First-principles data

PbSn₃O₄ (Amm2) by PBE+D3(BJ) => volume 18.1 Å³ per atom
NbSiC₂ (P6₃mc), (101̄0) surface, film 13.8 angstroms in thickness by r²SCAN+rVV10 (remark: doubtful: it includes the strain energy of another functional's geometry) => surface energy 1.64 J/m²
NaLiTa2O6 (R3), Mo substituting for Ta (site 1 of 2), 1 in 8 by r²SCAN+rVV10 (remark: doubtful) => net spin moment of the cell 1 μB, largest spin moment on one atom 0.718 μB
ordered PbSe₀.₁₂₅S₀.₃₇₅Te₀.₅ (I4/mmm) by r²SCAN => density 7.744 g/cm³, mean distance to the nearest neighbour 3.134 Å, lattice constant a 8.922 Å, lattice constant c 12.62 Å, mean distance from Se to its 6 nearest neighbours 3.199 Å, mean distance from S to its 6 nearest neighbours 3.140 Å
CaCuP (P6₃/mmc) by PBE => lattice constant a 4.039 Å, lattice constant c 7.937 Å [experimental value: a = 4.056, c = 7.805 Å (powder XRD)]
rhombohedral In₂O₃, (0001) surface, film 7.3 angstroms in thickness by LAK => electron affinity 4.55 eV [experimental value: In2O3 (Ia-3): electron affinity = 4.5 eV]
MoReS₄, neutral vacant rhenium site in a sheet, 36-atom supercell by PBE => work function 4.88 eV
Y₂Sc₂InN₅ (C2/m), carbon incorporated on the nitrogen sublattice (next to 2 In, 1 Sc and 3 Y), 1/15 substitution by PBE (remark: doubtful: the moment doesn't fit the electron count, so bands are partly filled on this k-mesh) => net spin moment of the cell 0.561 μB, largest spin moment on one atom 0.160 μB